Simulation summary

When triclinic In4Ga3Te6Se (P-1) is calculated with r²SCAN, the volume is 27.4 Å³/atom.
We ran LDA on TiSi2-type TiGe2 and found that its volume is 15.3 Å³/atom. As measured, it has a volume of 15.97 Å³/atom (diffraction).
When hexagonal Na3LiC2O6 (P-6m2) is calculated with HSE, the volume is 12.2 Å³/atom.
When tetragonal Sc2S (P4/nmm) is calculated with GGA-PBEsol, the volume is 20.0 Å³/atom.
We ran MACE-MPA-0 (machine-learned potential) on tetragonal Zr2Ir2Cu2AlGa (P-4m2) (remark: doubtful: this method may have relaxed the cell to another structure than the given one) and found that its volume is 15.8 Å³/atom.
We ran GGA-PBEsol on orthorhombic Ca4AuAgN2 (Amm2) and found that its volume is 19.3 Å³/atom.
When MnFe2PtCo2 (P2/m) is calculated with r²SCAN, the volume is 12.7 Å³/atom.
We ran HSE on LaYTa2O8 (C2) and found that its volume is 13.0 Å³/atom.
When AgCd2InSe4 (Fmm2) is calculated with HSE, the volume is 28.6 Å³/atom.
When triclinic Ag2AlGaCl2Br6 (P1) is calculated with PET-OMat-S (machine-learned potential), the volume is 35.8 Å³/atom.
We ran GGA-PBEsol on rhombohedral MgCd3PdPtCu6 (R3m) and found that its volume is 14.8 Å³/atom.
We ran r²SCAN on Ag4Cu (P4/mmm) and found that its volume is 16.1 Å³/atom.
We ran r2SCAN+D3(BJ) on Bi2OS2 (P4/nmm) and found that its volume is 21.7 Å³/atom.
When cubic VRu3 (Pm-3m) is calculated with r²SCAN, the volume is 13.4 Å³/atom.
We ran r²SCAN on orthorhombic Pb8SeS5Te2 (Fmm2) and found that its volume is 29.5 Å³/atom.
We ran GGA-PBEsol on monoclinic KO3I (P2_1/m) and found that its volume is 18.9 Å³/atom. As measured, KO3I (P1) has a volume of 17.76 Å³/atom (diffraction).